Calculated properties

With DFT-HSE06, we obtain for an isolated sheet of tantalum tungsten sulfide Ta₂WS₆ a calculated band gap of 0.00 eV. With DFT-PBE, we obtain for the (001) surface of rock-salt ZnO [Fm-3m] (8.7 Å film) a calculated smallest direct gap of 1.947 eV. Experimentally, bulk ZnO (wurtzite, P63mc) has a band gap of 3.4 eV (300 K). With vdW-DF-C09, we obtain for the (001) surface of B20 NiSi [P213] (8.9 Å film) a density of states within about 0.2 eV of the Fermi level of 0.312 states/eV per atom. With DFT-PBE, we obtain for Mo substituting for Ta (Mo_Ta) in lithium tantalum niobium oxide Li₂TaNbO₆ [R3] (1 out of 4) a lattice constant a of 5.182 Å, a lattice constant c of 13.94 Å, a mean distance from the doped site to its 6 nearest neighbours of 1.983 Å and a change in volume per atom of -0.397 %. With DFT-PBE, we obtain for FeCo2Zn [P4/mmm] a lattice constant a of 2.854 Å, a lattice constant c of 5.732 Å, a density of 8.504 g/cm³, a mean distance to the nearest neighbour of 2.453 Å and a shortest distance between two atoms of 2.430 Å. With DFT-PBEsol, we obtain for wurtzite mercury sulfide a formation energy of -0.18 eV/atom. Experimentally, HgS (P3121) has a formation enthalpy of -58.2 kJ/mol (298 K, red form). With HSE06@PBE, we obtain for a sheet of Ge2SSe [Pmc21] (1 layer) an ionization energy of 4.90 eV. In experiments on Ge2SSe (alloy, Pnma), the ionisation energy is 5.6 eV (XPS). Calculations on Sb₂STe₂ [P2₁/m] with DFT-PBE yield a hole mass (harmonic mean over directions) of 0.200 m_e, a shear modulus (Hill average) of 7.60 GPa, a Young's modulus (Hill average) of 18.72 GPa, a highest zone-centre vibration of the computed cell of 252.2 cm⁻¹, a Poisson's ratio (Hill average) of 0.231 and a longitudinal speed of sound in a polycrystal of 2.018 km/s. Calculations on ordered WS₁.₅Se₀.₅ [Cm] with PBE+D3(BJ) yield a lattice constant a of 12.43 Å, a lattice constant b of 3.189 Å, a lattice constant c of 5.517 Å, a density of 8.331 g/cm³, a mean distance to the nearest neighbour of 2.427 Å and a β of the conventional cell of 98.40 °. Calculations on Cd substituting for Ga (Cd_Ga) (site 3 of 3) in ordered Ga₀.₅Al₀.₅As [P3m1] (1 out of 9) with DFT-PBEsol yield a lattice constant a of 4.012 Å, a lattice constant c of 19.95 Å, a mean distance from the doped site to its 4 nearest neighbours of 2.588 Å and a change in volume per atom of 0.830 %. With DFT-HSE06, we obtain for ordered Sc₀.₅Al₀.₅N(112̄0) surface [P3m1] (6.7-Å-thick slab) a calculated band gap of 3.21 eV. With DFT-PBE, we obtain for Si substituting for Al (Si_Al) in aluminum tantalate [Cmmm] (1 out of 4) a net spin moment of the cell of 1 μB and a largest spin moment on one atom of 0.469 μB.